DFT results

Calculations on chalcopyrite magnesium germanium arsenide (at 0.5 GPa) with HSE06 yield a V/N of 24.4 Å³ per atom.
With LDA, we obtain for MgTiN2 (space group I-42d) a V/N of 12.1 Å³ per atom.
Calculations on CdVI$_4$ (space group C2/m) with rev-vdW-DF2 yield a V/N of 33.9 Å³ per atom.
Calculations on Pt3Mn4 (space group R3) (at 20 GPa) with HSE06 (remark: not the ground state; doubtful) yield a V/N of 14.1 Å³ per atom.
With PBEsol, we obtain for HgZn5Se2Te4 (space group P3m1) a V/N of 27.1 Å³ per atom.
Calculations on NbHf$_3$CN$_2$ (space group Imm2) (+1% uniaxial strain along [001]) with PET-OMAD-S (machine-learned potential) yield a V/N of 13.0 Å³ per atom.
With PBEsol, we obtain for GaW$_3$C$_2$ (space group P6$_3$/mmc) a V/N of 12.2 Å³ per atom.
With PBE+U, we obtain for GdAu4In6 (space group Fddd) a V/N of 24.0 Å³ per atom.
With HSE06, we obtain for SnAlRu$_3$Y (space group P$\bar{6}$m2) a V/N of 17.9 Å³ per atom.
With SevenNet-0 (machine-learned potential), we obtain for MoCr2Ge (space group Ama2) (at 9 GPa) a V/N of 12.8 Å³ per atom.
Calculations on C6HCl2N3O6 (space group C2) (at 1.5 GPa) with r2SCAN+D3(BJ) yield a V/N of 12.3 Å³ per atom.
Calculations on NbW$_5$ (space group P4/mmm) with rMS-RPBEl yield a V/N of 16.1 Å³ per atom.
With PBEsol, we obtain for Cu$_4$RuNb (space group F$\bar{4}$3m) a V/N of 12.4 Å³ per atom.
Calculations on Pd$_2$Pt$_2$Ba$_2$Sb$_3$ (space group I$\bar{4}$m2) with HSE12s yield a V/N of 25.5 Å³ per atom.
Calculations on Na$_2$SiS$_3$ (space group Cmc2$_1$) with PBEsol yield a V/N of 23.7 Å³ per atom.
Calculations on ZnTiF6 (space group Fm-3m) with PBEsol+U yield a V/N of 13.9 Å³ per atom.
With r2SCAN+rVV10, we obtain for CuIn$_2$GeO$_5$ (space group P3m1) a V/N of 12.2 Å³ per atom.
With PBEsol, we obtain for CaSiSeO$_6$ (space group P312) a V/N of 11.1 Å³ per atom.
With TM, we obtain for Co$_6$Ti$_2$B (space group Fm$\bar{3}$m) a V/N of 10.7 Å³ per atom.
With r2SCAN, we obtain for ZnCd$_5$SSe$_5$ (space group P3m1) (-1% biaxial strain in the (0001) plane) a V/N of 27.0 Å³ per atom.
With MACE-MPA-0 (machine-learned potential), we obtain for Cd$_2$Mg$_5$Ba (space group Immm) a V/N of 27.6 Å³ per atom.
With MS2, we obtain for rock-salt cadmium selenide (+1.5% uniaxial strain along [001]) a V/N of 22.9 Å³ per atom. As measured, unstrained CdSe (P63mc) has a volume of 28.05 Å³/atom (diffraction).
With PBEsol, we obtain for Pb2Mo2NO5 (space group P4/mmm) a V/N of 12.5 Å³ per atom.
Calculations on Al$_4$AsSb$_3$ (space group Pmm2) with PET-OMat-S+D3(BJ) (machine-learned potential) yield a V/N of 27.4 Å³ per atom.